Calculations on Mn2OSe [No. 122] with r2SCAN yield a calculated electronic band gap of 1.69 eV.

As measured, BaCO3 (Pnma) has a volume of 15.19 Å³/atom (diffraction). With PBE, we obtain for monoclinic BaCO3 [No. 11] a volume per atom of 16.2 Å3/atom.

Calculations on Cs3Au3P2 [R-3m] with HSE06 yield a calculated electronic band gap of 1.85 eV.

Calculations on HfBrCl [No. 11] with r2SCAN+rVV10 yield a magnetization M of 0.00 μB/atom.

Calculations on Li2Mg3Te4 [No. 111] with HSEsol yield a formation energy per atom of -1.03 eV/atom.

Calculations on VB3O6 [P-1] with r2SCAN+U yield a magnetization M of 0.00 μB/atom.

Calculations on ThMnCuGe2 [No. 131] (double counting: fixed, kelvin: 600) with PBEsol+DMFT at 600 K with a fixed double counting yield a magnetic-ion share of the DMFT DOS at the gap edge where that share is smaller (0 if gapless or if a wide band sets the gap) of 0.0 %.

Calculations on PaN2 [P21/c] with r2SCAN yield a magnetization M of 0.00 μB/atom.

With HSE06, we obtain for RbGeIO6 [P312] a magnetization M of 0.00 μB/atom.

With r2SCAN, we obtain for Sr2CoRuO6 [No. 1] a volume per atom of 12.3 Å3/atom.

With r2SCAN+rVV10, we obtain for Na2LiBe3As3 [C2] a volume per atom of 17.8 Å3/atom.

With r2SCAN, we obtain for Y9Co2Zn8 [No. 65] a magnetization M of 0.04 μB/atom.

Calculations on LiCuCrF6 [C2] with r2SCAN+U yield a magnetization M of 0.22 μB/atom.

Calculations on GdCo2Be2 [I4/mmm] with r2SCAN yield a mass per unit volume of 7.21 g/cc, a cohesive energy of the solid of 4.25 eV/atom and a density of states at the Fermi level of 0.53 per eV per atom.

Calculations on BaHgSnTe4 [No. 82] with r2SCAN+rVV10 yield a formation energy per atom of -0.72 eV/atom.

Calculations on K6LaSb3 [No. 36] with r2SCAN+rVV10 yield a mass per unit volume of 2.97 g/cc, a formation energy ΔE_cp relative to the most competing phases of 91 meV per atom and a cohesive energy of the solid of 2.47 eV/atom.